{"compound": "zinc iron hafnium oxide ZnFe2HfO6", "space_group": "R3, no. 146", "method": "GGA-PBE", "transverse speed of sound in a polycrystal [km/s]": 2.768, "elastic Debye temperature [K]": 416.7}
{"compound": "GaTlSSe", "system": "sheet", "method": "GGA-PBE", "remark": "doubtful", "ionization energy [eV]": 5.53}
{"compound": "W7Mo intermetallic", "space_group": "C2/m, no. 12", "system": "+2.4% biaxial strain in the (001) plane, other dimensions held", "method": "GGA-PBEsol", "density of states within about 0.2 eV of the Fermi level [states/eV per atom]": 0.503, "energy relative to the unstrained cell [meV/atom]": 39.15, "mean in-plane stress, positive in tension [GPa]": 15.73}
{"compound": "strontium aluminum niobate", "space_group": "P4/mmm, no. 123", "method": "r²SCAN", "remark": "doubtful", "hole mass (harmonic mean over directions) [m_e]": 1.261}
{"compound": "VSO3F", "space_group": "P2_1/c, no. 14", "method": "r²SCAN", "net magnetic moment [μB/atom]": 0.33}
{"compound": "indium gallium aluminum nitride InGa2Al3N6", "space_group": "P3m1, no. 156", "method": "GGA-PBEsol", "theoretical smallest direct gap [eV]": 1.177}
{"compound": "Ga2NAs", "space_group": "R3m, no. 160", "method": "PET-MAD-S 1.6 (machine-learned potential)", "volume [Å³/atom]": 17.2}
{"compound": "lanthanum platinum tin oxide La2PtSnO6", "space_group": "R-3, no. 148", "method": "SevenNet-0 (machine-learned potential)", "remark": "without LO-TO splitting", "highest zone-center phonon frequency [cm-1]": 493}
{"compound": "Al3InP2Sb2", "space_group": "R3m, no. 160", "method": "GGA-PBEsol", "remark": "doubtful: it includes the strain energy of another functional's geometry", "formation energy [eV/atom]": -0.22}
{"compound": "SiGe", "space_group": "Cm", "system": "at 1.5 GPa", "method": "GGA-PBE", "volume [Å³/atom]": 21.6}
{"compound": "CuPt-ordered AlGaAs2", "space_group": "R3m, no. 160", "system": "-4.5% uniaxial strain along [0001]", "method": "GFN1-xTB (tight binding)", "volume [Å³/atom]": 22.3}
{"compound": "alpha-LiAlO2", "space_group": "R-3m", "method": "GW (G₀W₀@PBE)", "theoretical smallest direct gap [eV]": 8.948}
{"compound": "CLYC (cesium lithium yttrium chloride)", "system": "+2% uniaxial strain along [110], other dimensions held", "method": "optB88-vdW", "remark": "doubtful", "hole mass (harmonic mean over directions) [m_e]": 1.608}
{"compound": "Ca4SbNbS8", "space_group": "C2/m", "method": "PET-OMat-S (machine-learned potential)", "shear modulus (Hill average) [GPa]": 19.09, "Young's modulus (Hill average) [GPa]": 49.36}
{"compound": "LuPtSn intermetallic", "space_group": "P-62m, no. 189", "method": "GGA-PBE", "volume [Å³/atom]": 21.3}
{"compound": "yttrium titanium oxide YTiO3", "space_group": "Pm-3m, no. 221", "system": "on the lattice of YAlO3", "method": "r²SCAN", "density of states within about 0.2 eV of the Fermi level [states/eV per atom]": 0.318}
{"compound": "AgIn intermetallic", "space_group": "P-6m2, no. 187", "system": "+2.25% uniaxial strain along [11-20]", "method": "GGA-PBE", "mean transverse strain [%]": -0.866}
{"compound": "hafnium molybdenum nitride HfMo3N4", "space_group": "Cmmm, no. 65", "method": "GGA-PBE", "density of states within about 0.2 eV of the Fermi level [states/eV per atom]": 0.684}
{"compound": "gold copper germanide Au2CuGe3", "space_group": "P-3m1, no. 164", "system": "+1.5% biaxial strain in the (0001) plane", "method": "r²SCAN+D3(BJ)", "density of states within about 0.4 eV of the Fermi level [states/eV per atom]": 0.337, "energy relative to the unstrained cell [meV/atom]": 4.078, "mean in-plane stress, positive in tension [GPa]": 2.495}
{"compound": "WSSe", "space_group": "P-3m1", "method": "HSE06@PBE", "theoretical band gap [eV]": 1.16, "measured": "WSSe (P3m1): optical gap 1.84 eV (film, 1 layer, photoluminescence band centre)"}
{"compound": "lead cadmium selenide PbCdSe2", "space_group": "R-3m, no. 166", "method": "LDA", "mean electron effective mass [m_e]": 0.19}
{"compound": "FeTaN2", "space_group": "P-6m2", "method": "PET-OMat-S (machine-learned potential)", "lowest optical phonon at the zone centre (negative if imaginary) [cm⁻¹]": 102.2}
{"compound": "tantalum diselenide", "system": "sheet", "method": "LDA", "density of states within about 0.2 eV of the Fermi level [states/eV per atom]": 0.795, "mean in-plane Young's modulus of the sheet [N/m]": 92.01}
{"compound": "Ga6P5As", "space_group": "Pmm2", "system": "+1.6% biaxial strain in the (100) plane", "method": "MACE-MPA-0 (machine-learned potential)", "volume [Å³/atom]": 21.8}
{"compound": "LaBa2AsO6", "space_group": "Fm-3m, no. 225", "method": "HSE", "theoretical smallest direct gap [eV]": 5.626}
{"compound": "Hf4CN3", "space_group": "Pmmm, no. 47", "system": "+1.2% uniaxial strain along [001]", "method": "GGA-PBE", "longest distance from Hf to its first shell of neighbours [Å]": 2.318, "mean transverse strain [%]": -0.290}
{"compound": "GeSi4C4Sn", "space_group": "P3m1, no. 156", "system": "-1% biaxial strain in the (10-10) plane", "method": "MACE-MPA-0 (machine-learned potential)", "volume [Å³/atom]": 13.2}
{"compound": "AuScAg2", "space_group": "Fm-3m", "method": "PET-MAD-S 1.6 (machine-learned potential)", "lowest optical phonon at the zone centre (negative if imaginary) [cm⁻¹]": 102.5}
{"compound": "GaB2N3", "space_group": "Cmcm, no. 63", "method": "TPSS", "mean electron effective mass [m_e]": 0.52}
{"compound": "AlB2P2As", "space_group": "Imm2", "method": "HSE06@PBE", "theoretical band gap [eV]": 0.96}
{"compound": "AlB5Sb6", "space_group": "P-62m", "method": "SevenNet-0 (machine-learned potential)", "remark": "doubtful: it includes the strain energy of another functional's geometry", "formation energy [eV/atom]": 0.77}
{"compound": "yttrium indium aluminum nitride YInAl2N4", "space_group": "C2/m, no. 12", "method": "GW (G₀W₀@PBEsol)", "theoretical band gap [eV]": 2.93}